Computed values

SevenNet-l3i5 (machine-learned potential) predicts that ordered CdSiP₁.₅Sb₀.₅ (#5) has a formation energy of -0.13 eV/atom.
r2SCANh gives ordered GaP₀.₅As₀.₅ (#156) ((0001) in-plane biaxial strain of +1%) a calculated band gap of 1.62 eV. As measured, unstrained GaP0.5As0.5 (alloy, F-43m) has a band gap of 2.0 eV (300 K).
r2SCAN gives CaZnSi (#194) a volume of 21.0 Å³/atom.
r2SCANh gives ZnSiO₃ ilmenite a calculated smallest direct gap of 5.901 eV.